Simulation summary

rhombohedral HoOCl (R-3m, #166); r2SCAN+rVV10; atomic volume: 18.7 Å³ per atom [experiment: HoOCl (P4/nmm): volume = 16.68 Å³/atom (diffraction)]
monoclinic In2PS (P2/m, #10); DFT-r2SCAN; atomic volume: 28.4 Å³ per atom
monoclinic SrPS3 (P2_1/c, #14); DFT-PBE; atomic volume: 24.8 Å³ per atom
tavorite-type FeSO5H; DFT-PBEsol; atomic volume: 10.6 Å³ per atom